Computed values

LaZnAsO (P4/nmm), at a pressure of 4 GPa
functional: PET-OMat-S (machine-learned potential)
V/N: 18 Å³/atom

KRbMn₂F₆ (Fm-3m), under biaxial strain of +2.25% in the (001) plane
functional: CHGNet 0.3.0+D3(BJ) (machine-learned potential)
V/N: 16 Å³/atom

PbTiN₂ (P4/nmm)
functional: PBEsol
V/N: 14 Å³/atom

L12 YIn₃
functional: CHGNet 0.3.0 (machine-learned potential)
V/N: 25 Å³/atom
lab value: volume 24.33 Å³/atom (diffraction)

Zn₃S₂Se (P3m1)
functional: PET-MAD-S 1.6 (machine-learned potential)
V/N: 21 Å³/atom

Au4In7Sb (Amm2), at 3 GPa
functional: PET-OMAD-S (machine-learned potential)
V/N: 23 Å³/atom

SiGe (P-6m2)
functional: PBE
V/N: 22 Å³/atom

ZnS2 (Pa-3)
functional: PET-MAD-S 1.6 (machine-learned potential)
V/N: 17 Å³/atom

AgCuAl2 (Cm), +0.8% uniaxial strain along [001]
functional: vdW-DF
V/N: 16 Å³/atom

Nb₅C₂N₃ (R-3m), under biaxial strain of +3% in the (10-10) plane
functional: PET-OMAD-S (machine-learned potential)
V/N: 11 Å³/atom

MnFe₃ (Pmm2), under biaxial strain of -1.6% in the (010) plane
functional: PBEsol
V/N: 10 Å³/atom

ScNiZn₂ (Fm-3m)
functional: PBEsol
V/N: 14 Å³/atom

GaBNP (R3m)
functional: PBE+D3(BJ)
V/N: 12 Å³/atom

Ba₂RuMnBi₄ (I-4m2), under biaxial strain of +1.5% in the (001) plane
functional: MACE-MPA-0 (machine-learned potential)
V/N: 32 Å³/atom

Pb₂ZnH₆ (I4/mmm)
functional: PBEsol
V/N: 11 Å³/atom

W₆PtPd (P4/mmm)
functional: PBE
V/N: 16 Å³/atom

Mg₃ZnS₄ (C2/m), under biaxial strain of -2.4% in the (010) plane
functional: r2SCAN
V/N: 17 Å³/atom

Sc3YIn2Al3N9 (P31m)
functional: SevenNet-0 (machine-learned potential)
V/N: 11 Å³/atom

zinc telluride (Cmcm)
functional: PBEsol
remark: doubtful
V/N: 23 Å³/atom
lab value: ZnTe (F-43m): volume 28.22 Å³/atom (diffraction)

Mg₂GeCo₃O₆ (P3m1)
functional: PBE
V/N: 10 Å³/atom

MoReS₄ (P-6m2), at a pressure of 6 GPa
functional: rev-vdW-DF2
V/N: 16 Å³/atom

indium(III) antimonide, [111] axis strained uniaxially by -0.5%
functional: r2SCAN+rVV10
V/N: 35 Å³/atom
lab value: unstrained InSb (F-43m): volume 33.98 Å³/atom (diffraction)

MoVS₄ (P-6m2)
functional: LDA
remark: doubtful
V/N: 16 Å³/atom

cubic rhenium trioxide (Pm-3m)
functional: PET-OMat-S (machine-learned potential)
V/N: 14 Å³/atom
lab value: volume 13.02 Å³/atom (diffraction)

WMo₃ (P2/m), [100] axis strained uniaxially by +3%
functional: PBEsol
V/N: 16 Å³/atom

Nb2Mo2Se7Te (P3m1)
functional: GFN1-xTB (tight binding)
V/N: 19 Å³/atom

CaBaZr₂O₆ (P4/mmm)
functional: SevenNet-l3i5 (machine-learned potential)
V/N: 15 Å³/atom

FeSi-type ruthenium monosilicide (P2₁3)
functional: PBE
V/N: 13 Å³/atom

Ba2TiSnO6 (P4mm), -1.5% uniaxial strain along [110]
functional: PET-MAD-S 1.6+D3(BJ) (machine-learned potential)
V/N: 13 Å³/atom

LaSb₃O₈ (Cm)
functional: PBEsol
V/N: 13 Å³/atom

Ru3Co (Pmm2)
functional: MACE-MPA-0 (machine-learned potential)
V/N: 13 Å³/atom

Sc₂GaAlO₆ (R3)
functional: MACE-MPA-0 (machine-learned potential)
V/N: 11 Å³/atom